DFT results

Compound & Space group & System & Theory & Remark & Result & measured \\
\hline
Al3Cu2Rh & Fmm2 & - & MACE-MPA-0 (machine-learned potential) & - & heat of formation -0.31 eV per atom & - \\
Cd3Al3InSc2O12 & Cm & same cell size and shape as Sc2InAl3Mg3O12 & r²SCAN & doubtful & hole eff. mass (directional harmonic avg.) 2.789 m0 & - \\
TiCrC2 & R-3m & - & LDA & - & density of states N(E) averaged over approximately EF ± 0.2 eV 0.490 states/eV per atom; mean Fermi speed 2.815 10⁵ m/s & - \\
ordered Ta0.5Nb0.5Sb & Imm2 & - & r²SCAN & - & volume per atom 21.2 A^3/atom & - \\
AlInPSb & Pmm2 & +2.4% uniaxial deformation along [001], cell otherwise fixed & GGA-PBEsol & without LO-TO splitting & ω_max(Γ) 351 cm-1 & - \\
zinc-blende AlP & F-43m & under biaxial strain of +2.25% in the (001) plane & GGA-PBE & - & strain energy Es 8.013 meV atom⁻¹; average in-plane stress (tensile positive) 2.674 GPa & - \\
ordered W0.25Mo0.75S2 & Imm2 & under biaxial strain of -0.5% in the (010) plane & GFN1-xTB (tight binding) & doubtful: it relaxed to a cell whose proportions differ from the given one's by over 8% & volume per atom 17.4 A^3/atom & - \\
ZrCl4 & P2/c & at 6 GPa & PBE+D2 & - & calculated smallest valence-to-conduction band gap at the same k-point 3.027 eV & - \\
SbVSe4 & P-6m2 & +2% biaxial strain in the (11-20) plane & PBE+D3(BJ) & - & density of states N(E) averaged over approximately EF ± 0.2 eV 0.394 states/eV per atom; spin polarization near the Fermi level -15.31 %; maximum local spin moment 0.978 μ_B; strain energy Es 4.064 meV atom⁻¹; average in-plane stress (tensile positive) 1.450 GPa & - \\
AlGaNAs & Pm & - & r2SCAN+D3(BJ) & doubtful: it includes the strain energy of another functional's geometry & heat of formation -0.55 eV per atom & - \\
MoCaSr2O6 & Fm-3m & external pressure of 2 GPa & GGA-PBEsol & doubtful & hole eff. mass (directional harmonic avg.) 1.524 m0 & - \\
Ru3Ni & P-6m2 & +2% biaxial strain in the (0001) plane & GGA-PBE & - & volume per atom 13.6 A^3/atom & - \\
NiCoCuF6 & P4_2nm & - & PBE+U & - & maximum local spin moment 2.780 μ_B & - \\
ZrTaBa2O6 & P4/mmm & external pressure of 5 GPa & PBE+rVV10L & - & volume per atom 14.0 A^3/atom & - \\
Cu2SbBr & P3m1 & - & LDA & - & density of states N(E) averaged over approximately EF ± 0.4 eV 0.394 states/eV per atom & - \\
ordered Mg0.4Zn0.6O & R3m & -3% axial strain in the [0001] direction & GGA-PBE & - & volume per atom 12.1 A^3/atom & - \\
B6N5Sb & R32 & - & LDA & doubtful & me* 0.63 m0 & - \\
rock-salt CdO & - & - & PBE+D3(BJ) & - & volume per atom 13.3 A^3/atom & volume 12.94 Å³/atom (diffraction) \\
Al2NP & P3m1 & under biaxial strain of -1.2% in the (0001) plane & GGA-PBE & - & strain energy Es 3.224 meV atom⁻¹; average in-plane stress (tensile positive) -2.740 GPa & - \\
PtSTe & P-6m2 & - & r²SCAN & - & electronic density of states at the Fermi level N(EF) 0.577 states/eV per atom & - \\
NbScSe4 & P-6m2 & - & PBE+D3(BJ) & - & a-axis lattice constant 3.461 angstrom; lattice constant c 12.87 angstrom; mass per unit volume 5.646 g/cm³; mean NN distance 2.647 angstrom & - \\
TiHfPbSrO6 & Pm & external pressure of 6 GPa & optB88-vdW & doubtful & me* 1.41 m0 & - \\
MoReO6 & P42_12 & under biaxial strain of -1% in the (100) plane & GGA-PBEsol & - & density of states N(E) averaged over approximately EF ± 0.4 eV 0.155 states/eV per atom; strain energy Es 2.589 meV atom⁻¹; average in-plane stress (tensile positive) -2.934 GPa & - \\
h-BN & P63/mmc & +1.5% biaxial strain in the (0001) plane & LDA & - & volume per atom 9.0 A^3/atom & unstrained BN (P63/mmc): volume 9.04 Å³/atom (diffraction) \\
cubic SnCsCl3 & - & - & GW (G0W0@LDA) & - & calculated smallest valence-to-conduction band gap at the same k-point 1.608 eV & band gap 2.83 eV (cubic perovskite, powder, 300 K, UV-visible diffuse reflectance) \\
GaF3 & R-3c & same cell size and shape as AlF3 & GGA-PBEsol & - & static εr 6.6 & - \\
ordered In0.5Ga0.5Sb & P3m1 & strained +1.5% in shear between [11-20] and [1-100] & GGA-PBEsol & - & frequency of the lowest Γ-point optical mode (negative values denote imaginary frequencies) 29.17 cm-1 & - \\
GeCdSeTe & P-6m2 & same cell size and shape as GeZnSeTe & rev-vdW-DF2 & - & density of states N(E) averaged over approximately EF ± 0.2 eV 0.571 states/eV per atom & - \\
Pt2TaSi3 & Pmc2_1 & - & LDA & - & heat of formation -0.68 eV per atom & - \\
CoRu & Cm & -4.5% axial strain in the [001] direction & GGA-PBE & - & density of states N(E) averaged over approximately EF ± 0.2 eV 1.263 states/eV per atom; spin polarization near the Fermi level -2.53 %; maximum local spin moment 0.823 μ_B & - \\
Sc3GaO6 & R32 & R32 order with 50% unlike pairs & r²SCAN & doubtful: it includes the strain energy of another functional's geometry & total energy with respect to the R3-ordered phase 9.345 meV atom⁻¹ & - \\
HfNBr & - & two-dimensional structure, biaxial in-plane strain ε = +3% & revTPSS & - & valence band maximum below the vacuum level 6.35 eV & - \\